Simulation summary

1. MgV₂O₂F₈ (space group C2/m, monoclinic), +2% biaxial strain in the (001) plane, other dimensions held: HSE06+D3 calculated band gap 5.5 eV
2. diplatinum silicide (space group P6̄2m, hexagonal), +6.75% shear strain between [1-100] and [0001]: HSE06 calculated band gap 0.0 eV
3. Pb₅Ge₃O₈ (space group Cm, monoclinic): HSE06 calculated band gap 2.6 eV
4. 2H-niobium(IV) selenide, +2% uniaxial strain along [11-20]: HSE06+D3(BJ) calculated band gap 0.0 eV; vs experiment: unstrained NbSe2 (P63/mmc): band gap 0 eV (a metal, no gap)
5. lanthanum manganese cobalt phosphide La₂MnCo₃P₄ (space group P4̄m2, tetragonal), on the lattice of La2MnIr3P4: SCAN+rVV10 calculated band gap 0.0 eV
6. Hg₃ZnSe₂Te₂ (space group R3m, rhombohedral): HSE06 calculated band gap 0.0 eV
7. α-cristobalite germanium(IV) oxide (space group P4₁2₁2, tetragonal), +1.6% biaxial strain in the (100) plane: PBEsol calculated band gap 3.4 eV; vs experiment: unstrained GeO2 (rutile, P42/mnm): band gap 4.6 eV
8. LiZrNiIn intermetallic (space group P4/nmm, tetragonal): PBEsol+DMFT calculated band gap 0.0 eV
9. In₃BP₂As₂ (space group Cmm2, orthorhombic): r2SCAN0 calculated band gap 1.6 eV
10. TaTi₃Se₆Te₂ (space group P6̄m2, hexagonal): OFR2 calculated band gap 0.0 eV
11. rocksalt zinc monoxide: r2SCAN calculated band gap 1.6 eV; vs experiment: ZnO (hexagonal): band gap 3.2 eV (300 K, direct)
12. potassium thallium gold iodide KTlAu₂I₄ (space group I222, orthorhombic), -1.2% biaxial strain in the (010) plane: HSE06 calculated band gap 3.5 eV
13. TaCoNiAl (space group F-43m): BLYP calculated band gap 0.0 eV
14. beryllium tin lead arsenide Be₂SnPbAs₄ (space group I4̄, tetragonal): HSE06 calculated band gap 0.5 eV
15. silver fluoride Ag₂F₃ (space group R3̄c, rhombohedral), started as R-3: AM05 calculated band gap 0.0 eV
16. Ru₃Cu₄ intermetallic (space group R3m, rhombohedral): PBEsol calculated band gap 0.0 eV
17. hafnium cobalt germanide Hf₅Co₄Ge (space group P4/mmm, tetragonal): HISS calculated band gap 0.0 eV
18. digallium pentatelluride (space group I4/m, tetragonal), +3% uniaxial strain along [100]: evGW0@r2SCAN calculated band gap 1.9 eV; vs experiment: Ga2Te5 (I4/m): smallest direct gap 1.36 eV (film, optical absorption corrected for scattering)
19. Sb₂InSn (space group P4/mmm, tetragonal), -2% biaxial strain in the (001) plane: HSE06 calculated band gap 0.0 eV
20. CsCdCoH6 (space group P312), at 3 GPa: HSE06 calculated band gap 3.4 eV
21. magnesium molybdenum oxide Mg₂MoO₅ (space group Cmcm, orthorhombic), at 5 GPa: HSE06 calculated band gap 3.1 eV
22. SOBr₂ (space group P2₁/m, monoclinic): rev-vdW-DF2 calculated band gap 2.1 eV
23. HfZr₂PtAu₂Al₃ (space group Amm2, orthorhombic), -3% biaxial strain in the (001) plane: PBEsol calculated band gap 0.0 eV
24. strontium tin antimonide Sr₂SnSb₂ (space group Cmc2₁, orthorhombic): HSE06 calculated band gap 0.4 eV
25. Li₂CdSiTe₄ (space group I4̄2m, tetragonal), -2.25% uniaxial strain along [001]: LDA calculated band gap 1.1 eV
26. Cd3Hg3Se2Te4 (space group Cm): HSE06 calculated band gap 0.6 eV
27. Mg₃HfTi₂Pt₆ intermetallic (space group Cmmm, orthorhombic): HSE06 calculated band gap 0.0 eV
28. niobium boride Nb₃B₄ (space group Immm, orthorhombic), +1% biaxial strain in the (100) plane: PBEsol calculated band gap 0.0 eV; vs experiment: unstrained Nb3B4 (Immm): band gap 0 eV (metallic, no gap)
29. Pd₃In intermetallic (space group Fm3̄m, cubic): HSE06 calculated band gap 0.0 eV
30. niobium germanide Nb₁₀Ge₇ (space group P3̄1m, trigonal): r2SCAN+SOC calculated band gap 0.0 eV
31. TiCr2AlC2 (space group P63/mmc), -2% uniaxial strain along [0001]: HISS calculated band gap 0.0 eV
32. TiC (space group P63/mmc), at 6 GPa: HSE06 calculated band gap 0.0 eV